Simulation summary

- Hg4S3 (Pm-3n): r²SCAN total magnetic moment per atom 0.00 Bohr magnetons per atom
- Cs2RbCl3 (P-3m1): an optimally tuned hybrid (PBE-based) tuned amount of Fock exchange in the short range 47.1 %, spread of the Wannier function used for tuning 2.02 Å²
- Co3Ni2Be4P (P4/nmm): r²SCAN ρ 6.81 g/cc, energy above the convex hull of competing phases 12 meV atom⁻¹, crystal binding energy relative to isolated atoms 4.62 eV/atom, density of states at the Fermi energy 0.30 per eV per atom
- Cs6RbPdTe2 (P1): GGA-PBE ρ 3.38 g/cc, energy above the convex hull of competing phases 46 meV atom⁻¹, crystal binding energy relative to isolated atoms 1.94 eV/atom
- Ca2BiI (R-3m): r²SCAN total magnetic moment per atom 0.00 Bohr magnetons per atom
- Li4MnO4F (I-4): r2SCAN+rVV10 maximum local moment m_max 1.48 μ_B, J_s 0.23 T, energy of the lowest non-ferromagnetic order relative to the ferromagnetic state 2 meV per magnetic atom
- Ba2AgO2Cl (P-6m2): r2SCAN+rVV10 formation energy per atom -2.27 eV/atom
- LiNiN (P21/c): r2SCAN+rVV10 mean atomic volume 9.3 A^3/atom
- BeHPO4·H2O (Cc): HSE calculated direct band gap 7.78 eV
- CsNaNi2H6 (P63/mmc): r²SCAN formation energy per atom -0.08 eV/atom
- Mn2CrOsO6 (R3): the learned potential PET-OMATPES, at its own relaxed structure and not DFT's V_0 (MLIP-relaxed structure) 10.87 A^3/atom, MLIP formation energy (MLIP-relaxed structures) -1.816 eV/atom, machine-learned force field energy above the hull of competing phases at MLFF-optimised geometries 85 meV atom⁻¹
- LiBH4S4 (Pc): r²SCAN ρ 1.61 g/cc, energy above the convex hull of competing phases -6 meV atom⁻¹, crystal binding energy relative to isolated atoms 3.38 eV/atom
- Ag3Sb (I41/amd): r²SCAN mean atomic volume 20.0 A^3/atom; vs experiment: Ag3Sb (Pmm2): volume = 18.69 Å³/atom (diffraction)
- LiAlH4 (P3121): r²SCAN ρ 0.81 g/cc, energy above the convex hull of competing phases 39 meV atom⁻¹, crystal binding energy relative to isolated atoms 2.61 eV/atom; vs experiment: LiAlH4 (P21/c): density = 0.917 g/cm³ (relative density), cohesive energy = 1472.7 kJ/mol (standard enthalpy of atomisation at 298 K)
- CaPt4Si3 (P4/mmm): r²SCAN total magnetic moment per atom 0.00 Bohr magnetons per atom
- TiNbCu (P4/nmm): r²SCAN formation energy per atom -0.07 eV/atom
- OsO2F (C2): r2SCAN+rVV10 total magnetic moment per atom 0.00 Bohr magnetons per atom
- manganese(III) oxide (P21/c): r²SCAN total magnetic moment per atom 0.00 Bohr magnetons per atom
- NdTcB2O8 (P1): r2SCAN+rVV10 (remark: 4f moments left out) total magnetic moment per atom 0.00 Bohr magnetons per atom
- gallium phosphate (Cc): r2SCAN0 total magnetic moment per atom 0.00 Bohr magnetons per atom
- CeInGaH (P3m1): r²SCAN calculated E_g 0.00 eV
- lithium aluminum disulfide (P-4m2): r2SCANh calculated direct band gap 4.43 eV, ρ 2.09 g/cc, energy above the convex hull of competing phases 25 meV atom⁻¹
- RbTlCa2F6 (Fm-3m): r²SCAN mean atomic volume 17.6 A^3/atom
- YAgSn (P-62m): GGA-PBE ρ 7.31 g/cc, crystal binding energy relative to isolated atoms 3.90 eV/atom, density of states at the Fermi energy 0.16 per eV per atom